DFT results

We ran optPBE-vdW on the Sr-Ca-Ag-Ga compound SrCaAg2Ga2 [P-3m1] and found that its lowest zone-centre optic mode frequency (negative when imaginary) is 64.46 cm-1.

As measured, Mg2SiO4 (Pnma) has a volume of 10.34 Å³/atom (diffraction). We ran OFR2 on magnesium orthosilicate [Cmc2_1] and found that its volume per atom is 9 Å³ per atom.

As measured, unstrained V2O5 (Pmmn) has an electronic permittivity of 4 and a refractive index of 2.42. We ran PBEsol on alpha-vanadium pentoxide (+3% biaxial strain parallel to (100), zero out-of-plane strain) and found that its lowest zone-centre optic mode frequency (negative when imaginary) is 68.81 cm-1, its mean electronic dielectric constant ε_∞ is 5.231 and its n_∞ (orientational average) is 2.287.

When TaRuRhNi [Pmmm] is calculated with LDA, the enthalpy of formation is -0.4 eV per atom.

When magnesium hexafluorosilicate [Fm-3m] is calculated with N12, the volume per atom is 12 Å³ per atom.

We ran SevenNet-0 (machine-learned potential) on GdOH [P4/nmm] (remark: without LO-TO splitting) and found that its top zone-centre optical mode is 1079 cm-1.

When SrAl4S7 [C2/c] (+2% uniaxial strain along [010]) is calculated with r2SCAN, the volume per atom is 25 Å³ per atom.

We ran mBEEF on the Nb-V-Mo compound Nb5VMo2 [C2] and found that its calculated electronic band gap is 0.0 eV.

We ran PBEsol on the Nb-Co-Sn compound NbCoSn [F-43m] and found that its modulus of rigidity (Hill average) is 84.12 GPa, its isotropic Young's modulus in the Voigt–Reuss–Hill (VRH) scheme is 217.2 GPa, its stiffness matrix element C11 is 318.4 GPa, its stiffness matrix element C12 is 100.3 GPa and its stiffness matrix element C44 is 70.64 GPa.

When the barium lanthanum ruthenium oxide Ba2LaRuO6 [R-3] ((0001) plane strained biaxially by +1.5%) is calculated with PBEsol (remark: not the ground state), the total magnetic moment per atom is 0.3 μ_B/atom.

When Bi2S3 (Pnma) is measured, the volume is 25.11 Å³/atom (diffraction). When stibnite-type bismuth sulfide is calculated with PET-OMat-S+D3(BJ) (machine-learned potential), the volume per atom is 24 Å³ per atom.

We ran r2SCAN on the Y-Zr-Zn-Cd compound Y2Zr2Zn3Cd [I4mm] and found that its density ρ is 6.555 g/cc, its average nearest-neighbor distance is 2.957 Å, its cell parameter a is 4.910 Å, its c lattice constant is 14.05 Å, its mean Zn–neighbor distance (9 nearest neighbors) is 3.030 Å and its mean Cd–neighbor distance (9 nearest neighbors) is 3.075 Å.

When the copper sulfide Cu3S2 [R32] is calculated with r2SCAN-L, the calculated electronic band gap is 0.0 eV.

We ran r2SCAN-L on the hafnium indium boride Hf2InB2 [Cmmm] and found that its enthalpy of formation is -0.6 eV per atom.

When SmOsGe3 [I4mm] (on the lattice of LaOsGe3) is calculated with r2SCAN, the calculated electronic band gap is 0.0 eV.

When MgNaAgSnS4 [I-4] (+2.4% uniaxial deformation along [001]) is calculated with r2SCAN (remark: without LO-TO splitting), the top zone-centre optical mode is 348 cm-1.

We ran vdW-DF2 on the Co-Ni compound CoNi8 [I4/mmm] and found that its volume per atom is 12 Å³ per atom.

We ran PBEsol on the Ru-Ni-Cu compound Ru2NiCu [R-3m] and found that its enthalpy of formation is 0.2 eV per atom.

When Cs4Si2AsP3 [Cm] is calculated with HSE06, the hole effective mass (harmonic mean over directions) is 0.797 m0, the modulus of rigidity (Hill average) is 9.15 GPa, the isotropic Young's modulus in the Voigt–Reuss–Hill (VRH) scheme is 23.23 GPa, the highest Gamma-point phonon wavenumber of the calculated cell is 475.7 cm-1, the mixing energy relative to Cs2SiP2 and Cs2SiAs2 in the Ibam structure is 1.183 meV per atom and the VRH Poisson's ratio is 0.270.

When the zirconium vanadium boride ZrV2B6 [P6/mmm] is calculated with HSE06, the D(E) averaged from about 0.2 eV below to about 0.2 eV above E_F is 0.294 states/eV per atom.

When the La-Cu-Ga-Al compound LaCuGa2Al4 [P4/mmm] is calculated with HSE06, the compression modulus is 84 GPa.

We ran HSE06 on the Pt-Cu-Al compound Pt2CuAl [P4/mmm] and found that its volume per atom is 14 Å³ per atom.

We ran HSE12 on SrCaAuAl [Amm2] and found that its calculated electronic band gap is 0.0 eV.

When Ba2Rh4Ga2AsP [Amm2] is calculated with PBEsol+DMFT, the largest long-lived d-shell local moment in the paramagnetic state is 0.000 Bohr magnetons, the largest instantaneous d-electron local moment is 1.172 Bohr magnetons and the quasiparticle mass renormalization is 1.061.